{"compound": "Co2 Sc1 Sn1", "space_group": "P4/mmm, no. 123", "system": "P4/mmm order with 67% unlike pairs", "method": "DFT (LDA)", "electronic density of states near the Fermi level (within about 0.4 eV) [states/eV per atom]": 0.695, "degree of spin polarisation around EF [%]": 6.46, "largest on-site spin moment [Bohr magnetons]": 0.249, "measured": "Co2 Sc1 Sn1 (Fm-3m): ordered moment 0.55 μB (for Co, magnetization at 5 K)"}
{"compound": "molybdenum disulfide (MoS2)", "space_group": "Pa-3, no. 205", "system": "at 2 GPa", "method": "hybrid DFT (HSE06)", "electronic density of states near the Fermi level (within about 0.4 eV) [states/eV per atom]": 0.033, "largest on-site spin moment [Bohr magnetons]": 2.222}
{"compound": "MgScTi4Co6", "space_group": "I4/mmm", "method": "DFT-PBEsol", "electronic density of states near the Fermi level (within about 0.4 eV) [states/eV per atom]": 0.790, "degree of spin polarisation around EF [%]": 13.42, "largest on-site spin moment [Bohr magnetons]": 0.602}
{"compound": "C2H6Cu", "space_group": "P21/c, no. 14", "method": "rVV10", "electronic density of states near the Fermi level (within about 0.4 eV) [states/eV per atom]": 0.097}
{"compound": "Nb2Mo2S7Se", "space_group": "P3m1", "method": "rev-vdW-DF2", "electronic density of states near the Fermi level (within about 0.4 eV) [states/eV per atom]": 0.383}
{"compound": "ZrMoSi", "space_group": "Pnma", "system": "+1% biaxial strain in the (100) plane", "method": "GAM", "electronic density of states near the Fermi level (within about 0.4 eV) [states/eV per atom]": 0.482, "E_strained − E_unstrained [meV/atom]": 3.421, "average in-plane stress (tensile positive) [GPa]": 3.942}
{"compound": "TaV3Co4Ge4", "space_group": "Pm", "method": "HSE12", "electronic density of states near the Fermi level (within about 0.4 eV) [states/eV per atom]": 0.219}
{"compound": "Hf1 Nb1 Sn2 Ta1 Zr1", "space_group": "C2, no. 5", "method": "DFT (r2SCAN)", "electronic density of states near the Fermi level (within about 0.4 eV) [states/eV per atom]": 0.516}
{"compound": "Na2VS2F", "space_group": "C2/m", "system": "+1.12% shear strain between [010] and [100]", "method": "optPBE-vdW", "electronic density of states near the Fermi level (within about 0.4 eV) [states/eV per atom]": 0.433, "largest on-site spin moment [Bohr magnetons]": 1.519}
{"compound": "Lu6TaO12", "space_group": "R-3", "system": "-3% biaxial strain in the (0001) plane, other dimensions held", "method": "optPBE-vdW", "electronic density of states near the Fermi level (within about 0.4 eV) [states/eV per atom]": 0.430}
{"compound": "Nb1 Rh6 W1", "space_group": "P-3m1, no. 164", "method": "DFT (r2SCAN)", "electronic density of states near the Fermi level (within about 0.4 eV) [states/eV per atom]": 0.623}
{"compound": "Cu1 Ir6 Ti5", "space_group": "Immm, no. 71", "method": "DFT-PBEsol", "electronic density of states near the Fermi level (within about 0.4 eV) [states/eV per atom]": 0.720}